Q: What does r2SCAN give for the (210) surface of ErNiSn [Pnma] (no spin)?
A: The surface energy γ is 1.33 J m-2.

Task: estimate the r2SCAN result for the (30-31) surface of Tc3Co [P63/mmc].
Answer: surface energy γ 2.98 J m-2

Task: estimate the rev-vdW-DF2 result for Ne₆₃Cl [Fm-3m].
Answer: density 1.51 g/cm³, signed distance to the hull of all other phases (positive above) 26 meV atom⁻¹ and Fermi-level density of states 0.24 per eV per atom

Q: What does r²SCAN+rVV10 give for FeNbSe3 [P21/m]?
A: The interlayer sliding barrier is 3.29 meV Å⁻².

Q: What does r2SCAN give for scandium vanadium nitride (Sc₃VN₄) [Cmmm]?
A: The average volume per atom is 10.7 Å3/atom.

Q: What does HSEsol give for verbeekite (palladium diselenide)?
A: The calculated E_g is 0.73 eV.
Experimentally, PdSe2 (Pbca) has a band gap of 0.4 eV (powder, resistivity).

Q: What does r2SCAN give for the (0001) surface of hafnium zirconium nitride (Hf₆Zr₃N) [P6₃/mcm]?
A: The surface energy γ is 1.90 J m-2.

Q: What does r²SCAN+U+rVV10 give for sodium lithium nickel oxide (Na₂LiNi₃O₆) [P-1]?
A: The formation enthalpy is -1.38 eV atom⁻¹.

Q: What does HSE06 give for Ba2Cd2(PO4)2(TeO3) [P21/c]?
A: The calculated E_g^dir is 5.31 eV.

Q: What does r2SCAN give for scandium zirconium tin silicide (ScZr₃₀Sn₁₈Si₅) [R-3m] (without spin polarization)?
A: The calculated E_g is 0.00 eV.

Task: estimate the r2SCAN result for Zr2Ga3 [Fdd2].
Answer: density 7.25 g/cm³, signed distance to the hull of all other phases (positive above) -3 meV atom⁻¹, cohesion energy 4.67 eV atom⁻¹ and Fermi-level density of states 0.46 per eV per atom

Q: What does r2SCAN give for the dilute limit of Br doping in titanium niobium carbide (TiNb₂C₂) [C2/c]?
A: The solution energy of Br on the C site is 3.29 eV, the C-site substitutional solution enthalpy of Br at solute saturation is 5.03 eV and the relaxation volume of Br on the C site is 11.7 Å^3.

Q: What does the study of adsorption in the RPA (on RPBE's orbitals and structures) give for the (111) surface of rhodium germanide (Rh₂Ge) [Fm-3m] (sites: 2)?
A: The RPA site-preference energy of CO (top minus best other site) is -0.38 eV.

Q: What does r2SCAN give for the Nd-U-Ni compound NdU₂Ni₉ [R-3m]?
A: The density is 11.35 g/cm³, the signed distance to the hull of all other phases (positive above) is -2 meV atom⁻¹ and the Fermi-level density of states is 0.75 per eV per atom.

Q: What does r²SCAN+rVV10 give for wurtzite InP [P63mc]?
A: The modulus of elasticity in shear is 33 GPa and the modulus of elasticity in tension is 86 GPa.
Measurements on InP (F-43m) find a shear modulus of 33 GPa and a Young's modulus of 95 GPa (polycrystal).

Task: estimate the r²SCAN+D4 result for VS3 [P21/m].
Answer: bulk modulus B_0 40 GPa

Task: estimate the r2SCAN result for the Ni-Pd-Sn compound NiPdSn₂ [P2₁/m].
Answer: formation enthalpy -0.32 eV atom⁻¹

Q: What does r²SCAN+rVV10 give for a (110)-oriented double perovskite Ca₂MgTeO₆ surface?
A: The surface energy γ is 1.69 J m-2.

Task: estimate the r²SCAN+rVV10 result for lead iron tin telluride (Pb₂₃FeSn₈Te₃₂) [Cm].
Answer: max. atomic moment 3.45 μ_B, saturation magnetisation μ_0M_s 0.00 T and energy change from FM to the most stable non-FM ordering -5 meV per magnetic atom

Q: What does r²SCANh give for zinc aluminum vanadium oxide (Zn₈Al₁₅VO₃₂) [R-3m] (remark: the magnetic order is undecided)?
A: The max. atomic moment is 1.53 μ_B and the saturation magnetisation μ_0M_s is 0.04 T.

Task: estimate the r²SCAN+rVV10 result for a (221)-oriented L12 scandium trialuminide surface [Pm-3m].
Answer: work function φ 4.09 eV

Task: estimate the r2SCAN result for SrTm2S4 [Pnma] (remark: no self-trapped carrier was found).
Answer: self-trapped hole (STH) binding energy 0.00 eV

Task: estimate the r²SCAN+rVV10 result for cadmium tin bismuth arsenide (CdSnBiAs) [Cc].
Answer: density 6.62 g/cm³, signed distance to the hull of all other phases (positive above) 55 meV atom⁻¹, cohesion energy 2.64 eV atom⁻¹ and Fermi-level density of states 0.00 per eV per atom

Q: What does the study of a defect (r²SCAN, against HSE06's band edges) give for Fe on Si's site in CaSiP2 [P41212]?
A: The E_f(defect) at E_F = (E_V + E_C)/2 for the most favorable chemical potentials is 2.36 eV.